r2SCAN predicts that Ba2PdHg in Amm2 has a cell volume per atom of 35 Å³ per atom.
PBEsol predicts that InPtMg in F-43m, No. 216 has a cell volume per atom of 21 Å³ per atom.
r2SCAN+rVV10 gives CdNO3Br in Pna21, No. 33 a cell volume per atom of 17 Å³ per atom.
r2SCAN gives Al2AuLiTe4 in I-4, No. 82 a cell volume per atom of 30 Å³ per atom.
r2SCAN+rVV10 gives PdHg4 in Im-3m a cell volume per atom of 24 Å³ per atom.
r2SCAN+rVV10 gives TiTl4S4 in P-1, No. 2 a cell volume per atom of 28 Å³ per atom.
r2SCAN predicts that HfTh2Ge2 in P4/mbm, No. 127 has a cell volume per atom of 24 Å³ per atom.
r2SCAN+rVV10 predicts that KLaTe2 in R-3m has a cell volume per atom of 38 Å³ per atom. Experimentally, it has a volume of 38.36 Å³/atom (diffraction).
r2SCAN+U predicts that Li2NiF4 in I4/mmm has a cell volume per atom of 10 Å³ per atom.
PBE gives BeAsH in R3m, No. 160 a cell volume per atom of 18 Å³ per atom.
r2SCAN+rVV10 predicts that Be2SrN2 in I4/mcm, No. 140 has a cell volume per atom of 12 Å³ per atom. Experimentally, Be2SrN2 (I4/mcm) has a volume of 11.93 Å³/atom (diffraction).
r2SCAN gives Ba2La2MgW2O12 in R-3 a cell volume per atom of 13 Å³ per atom.
r2SCAN+rVV10 gives YGaGe in I41md a cell volume per atom of 20 Å³ per atom.
r2SCAN+rVV10 predicts that PbGeClF3 in P3m1 has a cell volume per atom of 19 Å³ per atom.
r2SCAN+rVV10 predicts that Lu2MgSe4 in Fd-3m has a cell volume per atom of 26 Å³ per atom.
HSE06 predicts that BiAgAs2S6 in P312, No. 149 has a cell volume per atom of 28 Å³ per atom.
r2SCAN+rVV10 predicts that YTeSeS in Cmcm, No. 63 has a cell volume per atom of 24 Å³ per atom.
PBEsol predicts that C54 TiSi2 in Fddd, No. 70 has a cell volume per atom of 14 Å³ per atom. When it is measured, the volume is 14.14 Å³/atom (diffraction).
r2SCAN+rVV10 gives Rb2P2S6 in Immm, No. 71 a cell volume per atom of 27 Å³ per atom.
HSE06 predicts that Cd2ScAsO6 in R-3 has a cell volume per atom of 11 Å³ per atom.
r2SCAN predicts that Re2WTi in Fm-3m, No. 225 has a cell volume per atom of 15 Å³ per atom.
r2SCAN gives CsSnF3 in Pnma a cell volume per atom of 22 Å³ per atom. In experiments on CsSnF3 (P21/c), the volume is 22.72 Å³/atom (296 K, diffraction).
LDA predicts that Ga3Pd2Y in P6/mmm, No. 191 has a cell volume per atom of 16 Å³ per atom.
r2SCAN+rVV10 predicts that LiBe2F5 in C2221 has a cell volume per atom of 11 Å³ per atom.